{"compound": "Rb2ZnAlAs2Br", "space_group": "I-4m2", "method": "r²SCAN", "bulk modulus B [GPa]": 29}
{"compound": "BeZr2GeTe", "space_group": "P-6m2, no. 187", "method": "r²SCAN+rVV10", "bulk modulus B [GPa]": 119}
{"compound": "Zn2CdSe3", "space_group": "Cmc2_1, no. 36", "method": "r²SCAN+rVV10", "bulk modulus B [GPa]": 63}
{"compound": "Zn2AsI", "space_group": "I-42d", "method": "r²SCAN", "bulk modulus B [GPa]": 40}
{"compound": "Zr3MgC", "space_group": "Pm-3m, no. 221", "method": "r²SCAN", "bulk modulus B [GPa]": 125}
{"compound": "Hg2Mg3Sr", "space_group": "P6/mmm, no. 191", "method": "r²SCAN", "bulk modulus B [GPa]": 41}
{"compound": "AlZn2AgO4", "space_group": "I-42m, no. 121", "method": "r²SCAN", "bulk modulus B [GPa]": 140}
{"compound": "realgar (tetraarsenic tetrasulfide)", "experimental value": "bulk modulus 10.5 GPa (single crystal, hydrostatic single-crystal X-ray diffraction to 5.4 GPa)", "method": "r²SCAN+rVV10", "bulk modulus B [GPa]": 13}
{"compound": "Sc2Ge5Te9", "space_group": "P31m, no. 157", "method": "r²SCAN+rVV10", "bulk modulus B [GPa]": 27}
{"compound": "thorium silicate (ThSiO4)", "space_group": "I4_1/a, no. 88", "method": "r²SCAN", "bulk modulus B [GPa]": 205}
{"compound": "Tb4Ga2O9", "space_group": "P21/c", "method": "r²SCAN", "bulk modulus B [GPa]": 123}
{"compound": "AlHf6N4", "space_group": "P63/mmc", "method": "r²SCAN", "bulk modulus B [GPa]": 205}
{"compound": "MoHfN", "space_group": "P4/nmm, no. 129", "method": "r²SCAN", "bulk modulus B [GPa]": 268}
{"compound": "BiAgBa2", "space_group": "Amm2, no. 38", "method": "r²SCAN+rVV10", "bulk modulus B [GPa]": 29}
{"compound": "hafnium monoxide (HfO)", "space_group": "P-62m, no. 189", "method": "r²SCAN", "bulk modulus B [GPa]": 225}
{"compound": "GaCuSb2", "space_group": "Pca2_1, no. 29", "method": "r²SCAN+rVV10", "bulk modulus B [GPa]": 61}
{"compound": "CaHfS3", "space_group": "Pnma", "method": "r²SCAN+rVV10", "bulk modulus B [GPa]": 80}
{"compound": "Cu2GeO3", "space_group": "P-1, no. 2", "method": "r²SCAN", "bulk modulus B [GPa]": 85}
{"compound": "InLa2N3", "space_group": "Pnma, no. 62", "method": "r²SCAN", "bulk modulus B [GPa]": 123}
{"compound": "YSc6Se8", "space_group": "Fm-3m", "method": "r²SCAN", "bulk modulus B [GPa]": 76}
{"compound": "GaZnON", "space_group": "Pmc2_1, no. 26", "method": "r²SCAN", "bulk modulus B [GPa]": 160}
{"compound": "LuVB2O6", "space_group": "R-3, no. 148", "method": "r²SCAN+U", "bulk modulus B [GPa]": 180}
{"compound": "BaSi(PO4)2", "space_group": "C2/m", "method": "r²SCAN", "bulk modulus B [GPa]": 90}
{"compound": "CaB2O4", "space_group": "P63", "method": "r²SCAN", "bulk modulus B [GPa]": 167}
{"compound": "MoWN", "space_group": "P4/nmm, no. 129", "method": "r²SCAN", "bulk modulus B [GPa]": 338}
{"compound": "SnGe4Si2", "space_group": "P-1, no. 2", "method": "r²SCAN", "bulk modulus B [GPa]": 72}
{"compound": "CrLa3S6", "space_group": "Pnnm, no. 58", "method": "r²SCAN", "bulk modulus B [GPa]": 78}
{"compound": "CdNiPt2O6", "space_group": "Cmmm", "method": "r²SCAN+U", "bulk modulus B [GPa]": 221}
{"compound": "Co2CdBa3O6", "space_group": "Pnma, no. 62", "method": "r²SCAN+U", "bulk modulus B [GPa]": 92}
{"compound": "Ir3NiLa2", "space_group": "R-3m, no. 166", "method": "r²SCAN", "bulk modulus B [GPa]": 167}
{"compound": "Mo3Li3Na4O12Cl", "space_group": "P-43n, no. 218", "method": "r²SCAN", "bulk modulus B [GPa]": 33}
{"compound": "V2TiO7", "space_group": "Pa-3, no. 205", "method": "r²SCAN+U", "bulk modulus B [GPa]": 68}